{"formula": "L12 Fe3Ga", "sg": "Pm-3m", "xc": "PBEsol", "net magnetic moment μ [μ_B/atom]": 1.7}
{"formula": "Fe6PtNi", "sg": "P4/mmm", "xc": "PBEsol", "length of lattice vector a [Å]": 3.896, "mass density [g/cm^3]": 10.27, "avg. NN distance r_NN [Å]": 2.476}
{"formula": "SnGeSi5C5", "sg": "Cm", "case": "under biaxial strain of +2% in the (001) plane", "xc": "vdW-DF-cx", "near-Fermi-level density of states (DOS, window half-width ≈ 0.4 eV) [states/eV per atom]": 0.159}
{"formula": "TiS3", "sg": "P2_1/m", "xc": "PET-OMat-S+D3(BJ) (machine-learned potential)", "Voigt–Reuss–Hill shear modulus [GPa]": 26.60, "aggregate Young's modulus Y (VRH) [GPa]": 66.74, "Poisson's ratio (Voigt–Reuss–Hill average)": 0.255}
{"formula": "InGaP2", "sg": "P3m1", "xc": "LDA", "volume [A^3/atom]": 22}
{"formula": "GaGe", "sg": "P6_3/mmc", "xc": "r2SCAN", "volume [A^3/atom]": 19}
{"formula": "SnSSe", "sg": "P2/m", "case": "under uniaxial strain of +3% in the [001] direction", "xc": "PBE+D3(BJ)", "longest Se–neighbour distance in the first coordination sphere [Å]": 2.743, "strain averaged over the two transverse directions [%]": -0.951}
{"formula": "wurtzite AlN", "sg": "P63mc", "case": "-0.8% biaxial strain in the (0001) plane", "xc": "LDA", "strain-induced change in total energy [meV/atom]": 2.222, "⟨σ_∥⟩ (tension positive) [GPa]": -3.915}
{"formula": "MoPdGe", "sg": "P-62m", "xc": "PBE", "volume [A^3/atom]": 15}
{"formula": "Sr3NiVO7", "sg": "I4mm", "xc": "PBE+U", "heat of formation [eV/atom]": -2.6}
{"formula": "ScCo3C", "sg": "Pm-3m", "xc": "SCAN", "remark": "doubtful", "near-Fermi-level density of states (DOS, window half-width ≈ 0.2 eV) [states/eV per atom]": 0.372}
{"formula": "ZrRuSi", "sg": "P-62m", "case": "+1% biaxial strain in the (11-20) plane", "expt.": "unstrained ZrRuSi (P-62m): volume = 15.78 Å³/atom (diffraction)", "xc": "r2SCAN", "volume [A^3/atom]": 16}